First-principles data

formula & space group & system & theory & remark & result & experimental value \\
\hline
L12 In3Y & - & (001) in-plane biaxial strain of -0.5% & PBE+SOC & - & electronic density of states near the Fermi level (within about 0.2 eV) 0.450 states/eV per atom; mean magnitude of the group velocity on the Fermi surface 6.938 10⁵ m/s & - \\
B1 TaC & - & - & DFT-PBEsol & - & λe-ph 0.763; electronic MFP λe (T = 300 K) 4.737 nm & electron–phonon coupling constant = 0.62 \\
O3-CoNaO2 & No. 166 & (0001) in-plane biaxial strain of -0.5% & PET-OMAD-S (machine-learned potential) & - & V/N 9 Å³/atom & - \\
TaC2 & P6/mmm & - & DFT (LDA) & - & V/N 9 Å³/atom & - \\
Ba3Sr & Fm-3m & - & PET-OMAD-S (machine-learned potential) & - & polycrystalline shear modulus in the Voigt-Reuss-Hill approximation 5.30 GPa; modulus of elasticity (Hill average) 13.30 GPa; highest Γ-point phonon frequency of the simulation cell 84.92 cm⁻¹; mixing energy relative to Ba and Sr in the Im-3m structure 1.030 meV per atom; ν_VRH 0.254; longitudinal wave speed cL in a polycrystal 2.088 km/s & - \\
rocksalt BaSe & - & -1% [110] uniaxial strain & HSE06@PBE & - & theoretical Eg 2.7 eV & unstrained BaSe (NaCl structure, Fm-3m): band gap = 3.42 eV (2 K, indirect, X-Gamma) \\
silver indium telluride AgInTe2 & No. 122 & - & DFT-PBEsol & without LO-TO splitting & highest Γ-point phonon frequency 165 cm⁻¹ & highest zone-centre phonon = 168 cm⁻¹ (far-infrared reflectivity) \\
rocksalt BaO & No. 225 & - & PET-OMAD-S (machine-learned potential) & - & ν_VRH 0.277; longitudinal wave speed cL in a polycrystal 4.503 km/s; polycrystalline transverse sound velocity 2.502 km/s; Debye temperature derived from elastic moduli 301.1 K & Poisson's ratio = 0.297 (isotropic average of measured elastic constants), longitudinal speed of sound = 4.528 km/s (rock salt, 296 K, adiabatic, Hill average of single-crystal constants, ultrasonic pulse), transverse speed of sound = 2.476 km/s (rock salt, 296 K, adiabatic, Hill average of single-crystal constants, ultrasonic pulse), Debye temperature = 291.6 K (rock salt, 298 K, from elastic constants, Hill average of single-crystal constants) \\
InBPSb & R3m & - & r2SCAN+rVV10 & - & V/N 22 Å³/atom & - \\
AuGa2 & Fm-3m & - & DFT-r2SCAN & - & E_f -0.2 eV atom⁻¹ & - \\
Sc2PC2 & No. 139 & - & PET-OMAD-S (machine-learned potential) & - & V/N 12 Å³/atom & - \\
iron selenide FeSe2 & No. 58 & at the lattice parameters of FeTe2 & DFT-PBEsol & - & spin polarisation of the electronic states near the Fermi level -53.56 %; maximum site-projected spin moment 1.937 μB & - \\
CaSi2 & Fm-3m & - & WC & doubtful: it includes the strain energy of another functional's geometry & ΔE relative to R-3m 854.1 meV per atom & - \\
CsCl-type RuSi & Pm-3m & - & PET-OMAD-S (machine-learned potential) & without LO-TO splitting & highest Γ-point phonon frequency 241 cm⁻¹ & - \\
B2 MgAg & Pm-3m & +2.4% biaxial strain in the (110) plane & PET-OMAD-S (machine-learned potential) & - & strain energy per atom 7.814 meV per atom; half-trace of the in-plane stress tensor (compression negative) 2.782 GPa & - \\
intermetallic Sc2ZnCd & No. 225 & - & DFT-PBEsol & - & theoretical Eg 0.0 eV & - \\
Sr2NCl & No. 166 & - & DFT-PBEsol & - & V/N 22 Å³/atom & volume = 22.81 Å³/atom (diffraction) \\
potassium sodium iodide KNa3I4 & No. 221 & - & DFT-PBE & - & bulk elastic modulus 14 GPa & - \\
half-Heusler MgLiP & - & - & B3LYP & - & theoretical Eg 2.9 eV & band gap = 2.43 eV (optical) \\
cuprite Cu2O & - & under 20 GPa pressure & DFT-r2SCAN & - & theoretical Eg 1.0 eV & Cu2O (Pn-3m) at ambient pressure: band gap = 2.17 eV (0 K) \\
hexagonal VB2 & - & - & PW91 & - & electronic density of states near the Fermi level (within about 0.2 eV) 0.398 states/eV per atom; mean magnitude of the group velocity on the Fermi surface 4.954 10⁵ m/s & - \\
aluminum nitride AlN & - & -2.25% biaxial (0001) strain at constant perpendicular cell length & PW91 & - & electron effective mass 0.32 m_e & - \\
intermetallic RuAl & No. 194 & - & PET-OMAD-S (machine-learned potential) & - & elastic constant C44 56.17 GPa; ν_VRH 0.360; longitudinal wave speed cL in a polycrystal 5.692 km/s; polycrystalline transverse sound velocity 2.660 km/s; Debye temperature derived from elastic moduli 372.1 K & RuAl (Pm-3m): Poisson's ratio = 0.28 (polycrystal, experimental column of Table 8) \\
pyrite-type RhSe2 & - & - & DFT-PBEsol & - & electronic density of states near the Fermi level (within about 0.4 eV) 0.657 states/eV per atom; polycrystalline shear modulus in the Voigt-Reuss-Hill approximation 59.33 GPa; modulus of elasticity (Hill average) 155.3 GPa; elastic constant C11 239.3 GPa; elastic constant C12 83.28 GPa; elastic constant C44 49.35 GPa & - \\